First-principles data

PBE0@PBE run on WMoO6 (space group Pm), sheet, 1 layer finished: calculated energy gap = 3.44 eV
PBE run on B20 manganese silicide (space group P213, no. 198) finished: mean atomic volume = 11.6 A^3/atom; vs measured: volume 11.82 Å³/atom (diffraction)
PBEsol run on SnSi3 (space group C2/m) finished: bulk modulus = 76 GPa
PBE run on trigonal NiCoSbI(11-20) surface (space group P3m1, no. 156), 5.9 Å film finished: N(E) within ~0.2 eV of E_F = 0.653 states/eV per atom
PBE run on L10 IrV (space group P4/mmm), (110) surface, 11.5 Å film finished: calculated energy gap = 0.00 eV
PBE run on Ir4ZnAlB4 (space group C2/m), (110) surface, 8.5 Å film (remark: doubtful: it includes the strain energy of another functional's geometry) finished: surface formation energy = 2.46 J/m²
r2SCAN run on rhombohedral ordered Sn0.75Si0.25O2 (space group R-3, no. 148) (remark: doubtful: it includes the strain energy of another functional's geometry) finished: formation energy = -2.00 eV per atom
MACE-MPA-0 (machine-learned potential) run on orthorhombic ordered Hf0.25Zr0.5Ti0.25O2 (space group Fmm2, no. 42), nitrogen-on-oxygen substitution (N_O) (4-fold site), 1 in 16 finished: energy of substitution = 4.68 eV
LDA run on graphite (carbon) (space group P63/mmc, no. 194), free-standing 2D crystal, 2 layers (remark: doubtful) finished: vacuum work function = 4.51 eV; vs measured: C (P63/mmc): work function 4.8 eV (film, 7 layers, Kelvin probe force microscopy in ultra-high vacuum)
TPSS run on hexagonal NiMnP (space group P-62m, no. 189) finished: N(E) within ~0.4 eV of E_F = 0.594 states/eV per atom, spin polarization near E_F = -48.85 %, largest local magnetic moment (spin contribution) = 2.359 μ_B
PBEsol run on tetragonal In2Ba3O6(101) surface (space group I4/mmm, no. 139), 8.2 Å film finished: E_vac − E_VBM = 4.63 eV
PBEsol run on cubic GaSc(110) surface (space group Pm-3m, no. 221), 9.5 Å film finished: N(E) within ~0.2 eV of E_F = 0.802 states/eV per atom
GW (G₀W₀@PBE) run on orthorhombic indium(II) sulfide finished: calculated energy gap = 1.55 eV; vs measured: band gap 2.07 eV (orthorhombic, 4.2 K)
PBE+D3 run on ZnSiPAs (space group R3m), (11-20) surface, 7.8 Å film finished: E_vac − E_VBM = 4.99 eV
PBEsol run on SrF2 (space group Pnma), (001) surface, 14.8 Å film finished: average distance from each atom to its closest neighbor = 2.418 angstrom, z_max − z_min of the slab's atomic positions = 13.48 angstrom, shortest interatomic distance = 2.373 angstrom
LAK run on monoclinic ordered SnPtS3.5Se0.5 (space group Cm, no. 8), free-standing 2D crystal, 1 layer finished: calculated E_g^dir = 2.391 eV
PBE+D3(BJ) run on trigonal Al2GaP2As (space group P3m1, no. 156), neutral copper interstitial (Cu_i), 24-atom cell, from the pure elements (remark: doubtful: it includes the strain energy of another functional's geometry) finished: defect formation enthalpy ΔH_f = 2.05 eV
PBEsol run on orthorhombic WTaO4(010) surface (space group Cmmm, no. 65), 10.7 Å film (remark: doubtful: it includes the strain energy of another functional's geometry) finished: surface formation energy = 1.54 J/m²
PBE0@PBE run on 2H-WSSe (space group P63mc), sheet, 3 layers finished: calculated energy gap = 1.53 eV; vs measured: WSSe (P3m1): optical gap 1.89 eV (film, 1 layer, 4 K, reflectance contrast and photoluminescence)
PET-OMat-S (machine-learned potential) run on TiTaC (space group R3m) finished: bulk modulus = 173 GPa
rSCAN run on cubic LiNaSiH6(110) surface (space group F-43m, no. 216), 5.0 Å film finished: E_vac − E_VBM = 5.22 eV
PET-OMAD-S (machine-learned potential) run on monoclinic GaAl2In3N6 (space group Cm, no. 8) finished: Hill shear modulus = 70.32 GPa, modulus of elasticity (Hill average) = 183.2 GPa, max. Γ phonon freq. (computed cell) = 701.2 cm^-1, energy of mixing ΔE_mix (reference states: InGaN2 and InAlN2, both in space group R3m) = -1.685 meV atom⁻¹
r2SCAN run on NbGe3 (space group Pm-3n), neutral Ge-on-Nb antisite, 32-atom cell finished: N(E) within ~0.4 eV of E_F = 0.754 states/eV per atom
PW91 run on Cu3Au-type LiAu3(111) surface, 9.2 Å film (remark: doubtful) finished: N(E) within ~0.2 eV of E_F = 0.271 states/eV per atom
rev-vdW-DF2 run on FeCl2 (space group R-3m), sheet, 2 layers finished: vacuum work function = 5.69 eV
MS2 run on trigonal TiTlCsF6 (space group P3m1, no. 156) (remark: doubtful: it includes the strain energy of another functional's geometry) finished: formation energy = -2.93 eV per atom
PBE+D3(BJ) run on Sb4Se3Te3 (space group Pm), sheet, 2 layers (remark: doubtful) finished: E_vac − E_VBM = 4.43 eV
SevenNet-l3i5 (machine-learned potential) run on monoclinic Ga4In2PSbAs4 (space group Pm, no. 6) finished: Hill shear modulus = 27.22 GPa, modulus of elasticity (Hill average) = 69.67 GPa, max. Γ phonon freq. (computed cell) = 330.8 cm^-1, energy of mixing ΔE_mix (reference states: In2Ga4PAs5 and In2Ga4PSb5, both in space group Pm) = 6.713 meV atom⁻¹, VRH Poisson's ratio = 0.280, Vickers hardness (empirical model) = 4.110 GPa
r2SCAN run on WMoIrCo5 (space group Amm2) finished: mean atomic volume = 12.1 A^3/atom
r2SCAN run on Ca2TiSnO6 (space group R3) finished: mean atomic volume = 12.8 A^3/atom
PBEsol run on WC-type niobium(III) nitride(11-20) surface, 4.4 Å film finished: surface formation energy = 3.25 J/m²
PBE run on Zn6WTeN8 (space group Pm), C substituting for N (site 3 of 6), 12.5% C finished: calculated maximum gap around the Fermi energy = 1.093 eV, calculated highest occupied to lowest unoccupied eigenvalue gap = 0.000 eV